Computed values

[PET-MAD-S 1.6 (machine-learned potential)] B2 LaMg (Pm-3m): volume = 31.6 Å3/atom [measured: volume = 31.29 Å³/atom (diffraction)]
[PBEsol] RhTiP (Pnma): bulk modulus K = 228 GPa
[r2SCAN+D3(BJ)] Pt3S3Se2Te (P3m1): electronic density of states near the Fermi level (within about 0.2 eV) = 0.537 states/eV per atom
[HSE06] Mg2LaSi2 (P-3m1): computed bandgap = 0.00 eV
[vdW-DF-C09] In2Ti5 (C2/m), uniaxial [001] strain of -3%, laterally clamped: electronic density of states near the Fermi level (within about 0.2 eV) = 1.026 states/eV per atom
[HSE06+D3(BJ)] CH4N2O (P-421m), at 3 GPa: effective mass of electrons = 0.77 m_e
[HSEsol] AlCo2Si (Fm-3m), antiferromagnetic order between adjacent (110) planes: total magnetic moment per atom = 0.00 μB/atom
[PBEsol] Cu3PtMg4 (P4/mmm) (remark: without LO-TO splitting): maximum zone-center phonon frequency (no LO-TO splitting) = 308 cm^-1
[PBEsol] Al6CuRu2 (C2/m), +1.2% axial strain in the [100] direction: electronic density of states near the Fermi level (within about 0.2 eV) = 0.214 states/eV per atom, energy relative to the unstrained structure = 1.152 meV atom⁻¹, tension-positive uniaxial stress = 2.266 GPa
[HSE06] Pb3Hf2S7 (I4/mmm): computed minimum direct band gap = 2.017 eV, directionally averaged hole effective mass (harmonic mean) = 0.824 m_e
[PET-OMat-S (machine-learned potential)] SnRu8 (I4/mmm): Voigt–Reuss–Hill shear modulus = 121.2 GPa, E_VRH = 312.8 GPa, stiffness matrix element C11 = 382.9 GPa, stiffness matrix element C12 = 187.4 GPa, stiffness matrix element C13 = 173.4 GPa, stiffness matrix element C33 = 397.5 GPa
[r2SCAN+rVV10] 2H-tungsten diselenide, +3.38% [11-20]/[1-100] shear strain: average nearest-neighbor distance = 2.521 Å, smallest first-neighbour distance of selenium = 2.521 Å, maximum first-shell Se–neighbour separation r_max = 2.548 Å
[PBEsol] W3Mo2Ru3 (Pm), at 10 GPa: electronic density of states near the Fermi level (within about 0.2 eV) = 0.961 states/eV per atom
[r2SCAN] ZnHf5 (P4/mmm): stiffness matrix element C33 = 138.6 GPa, stiffness matrix element C44 = 84.49 GPa, isotropic Poisson ratio (VRH) = 0.290, longitudinal acoustic velocity (polycrystalline average) = 3.800 km s⁻¹, transverse wave speed cT in a polycrystalline solid = 2.066 km s⁻¹, Debye temperature from elastic constants = 248.4 K
[LDA] Mo3V2Nb4 (P-3m1), under biaxial strain of +2% in the (0001) plane: electronic density of states near the Fermi level (within about 0.2 eV) = 1.037 states/eV per atom
[PBEsol] Ba3Gd2Se6 (I4/mmm), on the lattice of Ba3Lu2Se6: effective mass of electrons = 0.83 m_e
[HSE06] V2HfC2 (Immm): Debye temperature from elastic constants = 627.2 K
[r2SCAN] Co4RuZr (F-43m), under biaxial strain of +1% in the (001) plane: computed bandgap = 0.00 eV
[r2SCAN] ordered Mg0.5Zn0.5GaAlO4 (Imm2), under biaxial strain of -1% in the (001) plane: median of the energy distribution of optical transitions = 12.03 eV, energy relative to the unstrained structure = 1.734 meV atom⁻¹, average in-plane normal stress (+ tensile, − compressive) = -2.688 GPa
[MACE-MPA-0 (machine-learned potential)] Y2Ni3ZnGe4 (P-4m2), at 12 GPa: volume = 15.3 Å3/atom
[LDA] LaH2I (R-3m): effective mass of electrons = 2.06 m_e
[PET-MAD-S 1.6 (machine-learned potential)] PbTl2Br4 (C2/m): Voigt–Reuss–Hill shear modulus = 7.16 GPa, E_VRH = 17.99 GPa, isotropic Poisson ratio (VRH) = 0.256, longitudinal acoustic velocity (polycrystalline average) = 1.899 km s⁻¹, transverse wave speed cT in a polycrystalline solid = 1.087 km s⁻¹, Debye temperature from elastic constants = 108.3 K
[PBEsol] MgFeIr2 (Fm-3m): frequency of the lowest Γ-point optical mode (negative values denote imaginary frequencies) = 145.8 cm^-1
[r2SCAN+rVV10] Ga4Au3ZnMg2Sr2 (Cm) (remark: doubtful: it includes the strain energy of another functional's geometry): E_f = -0.57 eV atom⁻¹
[PBEsol+DMFT] MnCoF6 (R-3): maximum dynamically screened moment of a d shell in the paramagnetic state = 2.966 Bohr magnetons, largest instantaneous d-shell magnetic moment = 3.080 Bohr magnetons
[PBEsol] Al5TaTi6 (Cmmm): volume = 16.0 Å3/atom
[HSE06] Cu8U3ScSi8 (I4mm), under biaxial strain of +1.5% in the (001) plane: total magnetic moment per atom = 0.32 μB/atom
[AK13] ordered Sn0.5Si1.5O3 (R-3): directionally averaged hole effective mass (harmonic mean) = 0.591 m_e
[r2SCAN+rVV10] Mo3TaSe8 (P-3m1): electronic density of states near the Fermi level (within about 0.4 eV) = 0.488 states/eV per atom
[r2SCAN] Co3PdNi4 (C2/m), -2% biaxial strain in the (100) plane: electronic density of states near the Fermi level (within about 0.2 eV) = 0.848 states/eV per atom, spin polarization near the Fermi level = -69.77 %, largest on-site spin moment = 1.949 Bohr magnetons
[GFN1-xTB (tight binding)] W3TiSe8 (P-6m2) (remark: without LO-TO splitting): maximum zone-center phonon frequency (no LO-TO splitting) = 307 cm^-1
[PBEsol] Ba4Ga3Ge (Pmm2): electronic density of states near the Fermi level (within about 0.2 eV) = 1.053 states/eV per atom